| formula | symmetry | case | theory | remark | result | lab value |
|---|---|---|---|---|---|---|
| Fe6PdNi | P4/mmm | - | PET-OMat-S (machine-learned potential) | doubtful: it relaxed to a cell whose proportions differ from the given one's by over 8% | G_VRH 41.57 GPa; Young's modulus (Voigt–Reuss–Hill average) 113.8 GPa; elastic modulus C11 203.4 GPa; elastic modulus C12 82.28 GPa; elastic modulus C13 147.3 GPa; elastic modulus C33 170.0 GPa | - |
| B2NP | No. 187 | - | rVV10 | - | G_VRH 37.93 GPa; Young's modulus (Voigt–Reuss–Hill average) 99.33 GPa; elastic modulus C11 406.8 GPa; elastic modulus C12 226.5 GPa; elastic modulus C13 0.00 GPa; elastic modulus C33 32.35 GPa | - |
| 1T-zirconium diselenide | No. 164 | - | r²SCAN+rVV10 | - | G_VRH 23.49 GPa; Young's modulus (Voigt–Reuss–Hill average) 57.30 GPa; elastic modulus C11 117.8 GPa; elastic modulus C12 24.46 GPa; elastic modulus C13 8.88 GPa | - |
| AlSb | F-43m | - | r²SCAN | - | G_VRH 32.33 GPa; Young's modulus (Voigt–Reuss–Hill average) 81.30 GPa; elastic modulus C11 86.01 GPa; elastic modulus C12 40.73 GPa; elastic modulus C44 41.06 GPa | shear modulus = 32.5 GPa (isotropic average), Young's modulus = 83 GPa (polycrystal, 298 K), C11 = 87.69 GPa (zinc blende, 300 K), C12 = 44.2 GPa (300 K), C44 = 41.55 GPa (sphalerite, 300 K, ultrasonic wave propagation) |
| In4Ga4SSe7 | No. 6 | - | PET-MAD-S 1.6+D3(BJ) (machine-learned potential) | - | G_VRH 18.18 GPa; Young's modulus (Voigt–Reuss–Hill average) 45.80 GPa; polycrystalline Poisson's ratio ν (Hill average) 0.259 | - |
| GeZr3O8 | No. 21 | - | PBE | - | G_VRH 45.82 GPa; Young's modulus (Voigt–Reuss–Hill average) 126.1 GPa | - |
| KClF2 | No. 166 | - | PBEsol | - | G_VRH 6.98 GPa; Young's modulus (Voigt–Reuss–Hill average) 19.02 GPa; elastic modulus C11 25.45 GPa; elastic modulus C12 18.95 GPa; elastic modulus C13 18.82 GPa | - |
| wurtzite indium arsenide | No. 186 | - | PBE | - | G_VRH 24.86 GPa; Young's modulus (Voigt–Reuss–Hill average) 63.87 GPa; elastic modulus C11 85.44 GPa; elastic modulus C12 36.15 GPa; elastic modulus C13 25.75 GPa; elastic modulus C33 99.33 GPa | InAs (F-43m): shear modulus = 28 GPa, Young's modulus = 76 GPa (polycrystal) |
| Y4PSe3 | No. 221 | - | PBE | - | G_VRH 43.34 GPa; Young's modulus (Voigt–Reuss–Hill average) 110.5 GPa; elastic modulus C11 197.6 GPa; elastic modulus C12 23.56 GPa; elastic modulus C44 26.08 GPa | - |
| Pt7Li | No. 225 | - | GFN1-xTB (tight binding) | - | G_VRH 27.75 GPa; Young's modulus (Voigt–Reuss–Hill average) 79.13 GPa; elastic modulus C11 219.4 GPa; elastic modulus C12 156.0 GPa; elastic modulus C44 25.41 GPa; polycrystalline Poisson's ratio ν (Hill average) 0.425 | - |
| Ba3CaBr8 | No. 221 | - | PET-MAD-S 1.6+D3(BJ) (machine-learned potential) | - | G_VRH 9.18 GPa; Young's modulus (Voigt–Reuss–Hill average) 24.97 GPa; elastic modulus C11 55.00 GPa; elastic modulus C12 17.14 GPa; elastic modulus C44 5.39 GPa; polycrystalline Poisson's ratio ν (Hill average) 0.360 | - |
| delta-niobium nitride | - | on the lattice of ZrN | PET-MAD-S 1.6 (machine-learned potential) | - | G_VRH 50.50 GPa; Young's modulus (Voigt–Reuss–Hill average) 140.3 GPa; elastic modulus C11 360.1 GPa; elastic modulus C12 136.2 GPa; elastic modulus C44 27.69 GPa; polycrystalline Poisson's ratio ν (Hill average) 0.389 | unstrained NbN (Fm-3m): shear modulus = 165 GPa (Voigt average of elastic constants measured by neutron scattering), C11 = 608 GPa (295 K, neutron scattering), C12 = 134 GPa (295 K, neutron scattering), C44 = 117 GPa (295 K, neutron scattering), Poisson's ratio = 0.26 (sound velocity); unstrained NbN (cubic, Fm-3m): Young's modulus = 360 GPa (298 K) |
| beta-magnesium silicide | - | - | PBE | - | G_VRH 45.70 GPa; Young's modulus (Voigt–Reuss–Hill average) 107.2 GPa; elastic modulus C11 116.7 GPa; elastic modulus C12 23.59 GPa; elastic modulus C44 45.12 GPa | shear modulus = 47.6 GPa (Voigt average from measured stiffnesses), Young's modulus = 120 GPa (antifluorite), C11 = 121 GPa (single crystal, 298 K, adiabatic), C12 = 22 GPa, C44 = 46.4 GPa |
| BaPbSn2O6 | P4/mmm | - | PBEsol | - | G_VRH 90.35 GPa; Young's modulus (Voigt–Reuss–Hill average) 227.5 GPa; elastic modulus C11 285.5 GPa; elastic modulus C12 94.61 GPa; elastic modulus C13 91.15 GPa | - |
| In2GaP2As | P3m1 | - | GFN1-xTB (tight binding) | - | G_VRH 22.36 GPa; Young's modulus (Voigt–Reuss–Hill average) 60.11 GPa; elastic modulus C11 98.27 GPa; elastic modulus C12 46.18 GPa; elastic modulus C13 42.99 GPa; elastic modulus C33 119.0 GPa | - |
| TaNbN2 | P3m1 | - | MACE-MPA-0 (machine-learned potential) | - | G_VRH 42.79 GPa; Young's modulus (Voigt–Reuss–Hill average) 120.8 GPa; elastic modulus C11 280.7 GPa; elastic modulus C12 198.7 GPa; elastic modulus C13 195.8 GPa; elastic modulus C33 301.9 GPa | - |
| fluorite-type PtGa2 | Fm-3m | - | MACE-MPA-0 (machine-learned potential) | - | G_VRH 16.64 GPa; Young's modulus (Voigt–Reuss–Hill average) 47.01 GPa; elastic modulus C11 104.2 GPa; elastic modulus C12 82.26 GPa; elastic modulus C44 22.02 GPa | - |
| rhombohedral graphite (C) | R-3m | started as R-3m (form 1) | LDA | - | G_VRH 118.0 GPa; Young's modulus (Voigt–Reuss–Hill average) 284.2 GPa; energy relative to the P63/mmc phase 0.18 meV atom⁻¹; polycrystalline Poisson's ratio ν (Hill average) 0.205 | C (Fd-3m): Young's modulus = 1140 GPa (single crystal, GHz ultrasonic interferometry); C (diamond, Fd-3m): shear modulus = 535.7 GPa, Poisson's ratio = 0.07 (indenter) |
| MgFeSe2 | No. 8 | - | PET-OMat-S (machine-learned potential) | - | G_VRH 14.21 GPa; Young's modulus (Voigt–Reuss–Hill average) 38.87 GPa | - |
| TiGeSi4N8 | No. 216 | - | PET-MAD-S 1.6+D3(BJ) (machine-learned potential) | - | G_VRH 179.4 GPa; Young's modulus (Voigt–Reuss–Hill average) 439.9 GPa; elastic modulus C11 433.4 GPa; elastic modulus C12 185.3 GPa; elastic modulus C44 229.6 GPa; polycrystalline Poisson's ratio ν (Hill average) 0.226 | - |
| CoRh | P3m1 | - | MACE-MPA-0 (machine-learned potential) | - | G_VRH 119.1 GPa; Young's modulus (Voigt–Reuss–Hill average) 305.0 GPa; elastic modulus C11 425.9 GPa; elastic modulus C12 158.0 GPa; elastic modulus C13 128.3 GPa; elastic modulus C33 404.9 GPa | - |
| Ge5As3 | Pm-3m | - | PET-OMAD-S (machine-learned potential) | - | G_VRH 27.94 GPa; Young's modulus (Voigt–Reuss–Hill average) 74.90 GPa | - |
| strontium aluminum tantalate | No. 123 | - | PBEsol | - | G_VRH 118.5 GPa; Young's modulus (Voigt–Reuss–Hill average) 291.9 GPa; elastic modulus C11 380.1 GPa; elastic modulus C12 95.46 GPa; elastic modulus C13 99.34 GPa | - |
| L12 Mg3Sn | - | - | PET-MAD-S 1.6 (machine-learned potential) | - | G_VRH 28.64 GPa; Young's modulus (Voigt–Reuss–Hill average) 70.90 GPa; elastic modulus C11 83.17 GPa; elastic modulus C12 26.03 GPa; elastic modulus C44 28.68 GPa; polycrystalline Poisson's ratio ν (Hill average) 0.238 | - |